Co4N (Pm-3m), +0.75% biaxial strain in the (001) plane by AM05 => density of states within about 0.2 eV of the Fermi level 1.361 states/eV per atom, spin polarisation near the Fermi level -78.69 %, largest spin moment on one atom 1.899 μB, energy relative to the unstrained cell 1.718 meV/atom, mean in-plane stress, positive in tension 3.744 GPa; vs observed: Co4N (Pm-3m): ordered moment = 1.43 μB (film, for Co, 300 K, XMCD)
cubic Rb₂TaBr₆ (#225) by BEEF-vdW => density of states within about 0.2 eV of the Fermi level 1.220 states/eV per atom, shear modulus (Hill average) 5.67 GPa, Young's modulus (Hill average) 14.60 GPa, elastic constant C11 16.27 GPa, elastic constant C12 9.04 GPa, elastic constant C44 7.66 GPa
orthorhombic MnFe₂Al₃ (#65), at p = 8 GPa by OFR2 => density of states within about 0.2 eV of the Fermi level 0.624 states/eV per atom, spin polarisation near the Fermi level -55.06 %, largest spin moment on one atom 2.435 μB
cubic YWF₆ (#225), biaxially strained by +1% in the (001) plane, cell otherwise fixed by r2SCAN => density of states within about 0.2 eV of the Fermi level 1.740 states/eV per atom, energy relative to the unstrained cell 2.478 meV/atom, mean in-plane stress, positive in tension 2.429 GPa
Fe2CrCSn (P4/mmm), +2% biaxial strain in the (001) plane by HSE06 => density of states within about 0.2 eV of the Fermi level 0.251 states/eV per atom, spin polarisation near the Fermi level 8.09 %, largest spin moment on one atom 2.416 μB
tetragonal Ba₂AgPd₃Al₄ (#115) by PBEsol => density of states within about 0.2 eV of the Fermi level 0.650 states/eV per atom
monoclinic TiMo₂S₆ (#8), (100) biaxial strain, ε = +2% by LDA => density of states within about 0.2 eV of the Fermi level 0.375 states/eV per atom
cubic Mo₃IrN (#221), constrained to the Cr₃IrN lattice by vdW-DF-C09 => density of states within about 0.2 eV of the Fermi level 0.661 states/eV per atom
Mo2Nb2CN (P3m1) by OFR2 => density of states within about 0.2 eV of the Fermi level 0.519 states/eV per atom
monoclinic Sc₄As₂SbSe (#10), biaxially strained by +3.6% in the (001) plane, cell otherwise fixed by r2SCAN => density of states within about 0.2 eV of the Fermi level 0.321 states/eV per atom, energy relative to the unstrained cell 31.70 meV/atom, mean in-plane stress, positive in tension 6.141 GPa
rhombohedral AgTlO₂ (#166), (11-20) biaxial strain, ε = +1.2% by PBEsol => density of states within about 0.2 eV of the Fermi level 0.250 states/eV per atom, mean Fermi velocity 2.367 10⁵ m/s, energy relative to the unstrained cell 2.425 meV/atom, mean in-plane stress, positive in tension 2.136 GPa
RbTlCu2F6 (I422), at 4 GPa by PBEsol+D3(BJ) => density of states within about 0.2 eV of the Fermi level 0.318 states/eV per atom